Computed values

| Compound | Symmetry | System | Theory | Remark | Highest zone-center phonon frequency [cm⁻¹] | measured |
|---|---|---|---|---|---|---|
| La2FeAlO6 | P4/mmm | - | CHGNet 0.3.0 (machine-learned potential) | without LO-TO splitting | 640 | - |
| Pb4C3Ge | P-4m2 | - | PET-OMAD-S (machine-learned potential) | without LO-TO splitting | 489 | - |
| Ti3Ni2Al4 | C222, #21 | - | SevenNet-l3i5 (machine-learned potential) | without LO-TO splitting | 344 | - |
| ordered SnS1.5Se0.5 | P3m1, #156 | pressure: 2 GPa | PBE+D3(BJ) | without LO-TO splitting | 341 | - |
| hexagonal CdTe | P6_3mc, #186 | - | DFT (PBE) | without LO-TO splitting | 136 | CdTe (F-43m): highest zone-centre phonon 141 cm⁻¹ (Raman scattering) |
| HgMnS2 | P3m1, #156 | constrained to the HgZnS2 lattice | DFT (PBE) | without LO-TO splitting | 300 | - |
| NbVO5 | Cm, #8 | - | DFT (PBEsol) | without LO-TO splitting | 964 | - |
| C | - | two-dimensional crystal | DFT (PBE) | without LO-TO splitting | 1573 | - |
| ordered Ga0.5Al0.5P | P3m1, #156 | - | PBE+D3 | without LO-TO splitting | 434 | - |
| cristobalite-type BAsO4 | I-4 | +1.5% biaxial strain in the (110) plane | DFT (PBEsol) | without LO-TO splitting | 940 | - |
| InGaPSb | Pmm2 | - | PET-OMAD-S+D3(BJ) (machine-learned potential) | without LO-TO splitting | 311 | - |
| ZrSi2O6 | C2/c, #15 | - | rigid-ion Morse (force field) | without LO-TO splitting | 1032 | - |
| wurtzite AlP | - | pressure: 1.5 GPa | r2SCAN+D3(BJ) | without LO-TO splitting | 453 | - |
| L12 TiPd3 | Pm-3m, #221 | - | DFT (PBE) | without LO-TO splitting | 203 | - |
| ordered In0.25Ga0.25Al0.5P | R3m, #160 | -2% isotropic strain within the (0001) plane | PET-OMAD-S (machine-learned potential) | without LO-TO splitting | 460 | - |
| metacinnabar (HgS) | - | - | TPSS | without LO-TO splitting | 152 | HgS (F-43m): highest zone-centre phonon 177 cm⁻¹ (film, optical spectra) |